Formula & Space group & Case & measured & Method & Remark & Result \\
\hline
B2NSb & R3m & - & - & r2SCAN & without LO-TO splitting & top optical phonon 1124 cm-1 \\
10H-SiC & P3m1 & at 8 GPa & SiC (P3m1) at ambient pressure: volume = 10.34 Å³/atom (diffraction) & HSE06 & - & volume 9.9 Å³/atom \\